Compound, Symmetry, Case, Method, Remark, Result, experiment
HfZrSi₂O₈, I4̄m2, "neutral vacant Si site (site 2 of 2), 36-atom supercell, elemental reference states", MACE-MPA-0+D3(BJ) (machine-learned potential), -, defect formation energy 14.8 eV, -
(110)-oriented CsCl-type LiAg surface, Pm3̄m, 13.4 Å thick, DFT-LDA, doubtful, density of states within about 0.2 eV of the Fermi level 0.319 states/eV per atom, -
LaIrSi₃, I4mm, "neutral vacant La site, 25-atom supercell, elemental reference states", r²SCAN, -, defect formation energy 4.8 eV, -
(101̄0)-oriented HgS surface, P6₃mc, 3.7 Å thick, DFT-LDA, -, calculated band gap 1.0 eV, "bulk HgS (red HgS, P3121): band gap 2.1 eV"
Ga₂TeSe, P3m1, "neutral Se antisite on the Te site (site 1 of 2), 32-atom simulation cell", PBE+D3(BJ), -, calculated widest gap near the Fermi level 0.322 eV; calculated gap between filled and empty levels 0.322 eV, "GaTe0.5Se0.5 (alloy, monoclinic, C2/m): band gap 1.8 eV (nanostructure, photoluminescence)"
TiSb2, -, "(101) film, about 11 Å thick, with Sn for the outermost Sb", GGA-PBEsol, -, mean distance to the nearest neighbour 2.780 Å; height between the outermost atoms 9.194 Å; distance from a replaced site to the nearest atom of the rest of the film 2.819 Å, -
TaMo₃S₈, P6̄m2, "As dopant on a S site (site 1 of 4), 1/24 substitution", r²SCAN+D3(BJ), -, density of states within about 0.4 eV of the Fermi level 0.188 states/eV per atom, -
GeSb2Se4, -, "Sn substituting for Sb (site 2 of 2) in a sheet, 1 in 8", GGA-PBEsol, doubtful, work function 5.5 eV, -
TaSnSe₄, P2/m, "2D sheet, 1-layer slab", PET-OMat-S (machine-learned potential), doubtful: it includes the strain energy of another functional's geometry, energy of formation -0.6 eV/atom, -
Ga₇As₃PSb₃, P1, "Si dopant on a Ga site (site 4 of 7), 1/14 substitution", r²SCAN, doubtful, substitution energy 1.4 eV, -
CuInS₂, P6₃/mmc, "Ni dopant on a Cu site, 1/8 substitution", MACE-MPA-0+D3(BJ) (machine-learned potential), -, substitution energy 0.6 eV, -
ZnNiTe2, P-3m1, "(10-10) surface, 3.7 Å film", GGA-PBEsol, -, work function 4.5 eV, -
(100)-oriented CoNi₂Si₆ surface, Immm, 3.8 Å thick, GGA-PBE, doubtful, density of states within about 0.2 eV of the Fermi level 0.346 states/eV per atom, -
inverse perovskite Ca₃PbO, -, "Mn dopant on a Pb site, 1/8 substitution", r²SCAN, "doubtful: the moment doesn't fit the electron count, so bands are partly filled on this k-mesh", net spin moment of the cell 5.5 μB; largest spin moment on one atom 4.619 μB, -
Au, -, "(111)-cut slab, thickness ≈ 9 Å, Mo substituted for the outermost Au", revPBE, doubtful, density of states within about 0.2 eV of the Fermi level 0.768 states/eV per atom, -
Si₄Ge₃Sn, P3m1, "neutral vacant Ge site (site 2 of 3), 32-atom simulation cell", AM05, -, density of states within about 0.4 eV of the Fermi level 0.149 states/eV per atom, -
Ir2Co3, Immm, "(001) surface, 6.5 Å film", GGA-PBE, -, work function 4.9 eV, -
(100)-oriented TaW surface, Cmmm, 8.1 Å thick, GGA-PBEsol, -, density of states within about 0.2 eV of the Fermi level 1.048 states/eV per atom, -
AlFe₃Co₂Ni₂, I4mm, -, GGA-PBE, -, net moment 1.5 μB/atom, -
K₂Pb₂Si₂O₇, P3̄, -, GGA-PBE, -, shear modulus (Hill average) 21.35 GPa; Young's modulus (Hill average) 54.32 GPa; elastic constant C11 97.33 GPa; elastic constant C12 37.67 GPa; elastic constant C13 13.10 GPa, -
SnSiGeO₆, P1, -, GGA-PBEsol, -, lattice constant a 4.895 Å; lattice constant b 5.178 Å; lattice constant c 5.773 Å, -
CoCuAl, F4̄3m, -, GGA-PBE, -, elastic constant C44 2.96 GPa; largest spin moment on one atom 0.687 μB; transverse speed of sound in a polycrystal 0.779 km/s, -
orthorhombic SnS, Pnma, -, HSE06@PBE, -, calculated band gap 1.3 eV, "band gap 1.08 eV (300 K, optical absorption)"
Mg2Zn5O7, R3m, "neutral Zn-on-Mg antisite (site 1 of 2), 42-atom cell", r²SCAN, -, mean outward shift of the defect site's first shell of neighbours 0.013 Å; largest shift of a host atom 0.028 Å, -